Crystal	Space group	System	Method	Remark	Result	measured
InNbC2	P6_3mc, #186	-3% biaxial strain in the (0001) plane	DFT (PBEsol)	-	strain normal to the (0001) plane 3.125 %	-
Mn2AgO4	Fd-3m, #227	-	PBE+U	-	formation energy -1.5 eV per atom	-
zirconium titanate	P2/c, #13	-	PET-MAD-S 1.6 (machine-learned potential)	-	lowest optical phonon at the zone centre (negative if imaginary) 108.2 cm⁻¹	-
Cd7SeSTe5	Cm	-	DFT (r2SCAN)	-	volume 33 Å³ per atom	-
alpha-SnO	P4/nmm	-	PBE+D3(BJ)	-	density of states within about 0.4 eV of the Fermi level 0.045 states/eV per atom; energy relative to the Cmce (form 1) structure -123.5 meV/atom	-
Ba2LaSbO6	Fm-3m, #225	-	MACE-MPA-0+D3(BJ) (machine-learned potential)	-	volume 16 Å³ per atom	-
TaPF	Cmmm, #65	-	PW91	-	density of states within about 0.2 eV of the Fermi level 0.426 states/eV per atom	-
Zr4CN2	I4/mmm	-	PET-OMat-S (machine-learned potential)	-	volume 14 Å³ per atom	-
PtNi3SiGe3	Pm, #6	-	DFT (PBE)	-	lowest optical phonon at the zone centre (negative if imaginary) 90.13 cm⁻¹	-
hexagonal cadmium telluride	P6_3mc, #186	+1% uniaxial strain along [1-100]	DFT (PBEsol)	-	lattice constant a 4.598 Å; lattice constant c 7.478 Å; density 5.865 g/cm³; mean distance to the nearest neighbour 2.803 Å; shortest distance from Te to its first shell of neighbours 2.803 Å; longest distance from Te to its first shell of neighbours 2.808 Å	unstrained CdTe (P63mc): a = 4.57, c = 7.47 Å; unstrained CdTe (wurtzite, P63mc): density = 5.9 g/cm³ (300 K)
CaFe2HfO6	R32, #155	-	DFT (PBEsol)	-	density 6.965 g/cm³; mean distance to the nearest neighbour 1.962 Å; lattice constant a 5.327 Å; lattice constant c 12.41 Å; mean distance from the Ca site to its 12 nearest neighbours 2.660 Å	-
InTe	C2/m	on the lattice of InSe	PBE+D3	doubtful: it relaxed to a cell whose proportions differ from the given one's by over 8%	shear modulus (Hill average) 16.15 GPa; Young's modulus (Hill average) 43.55 GPa; Poisson's ratio (Hill average) 0.348	-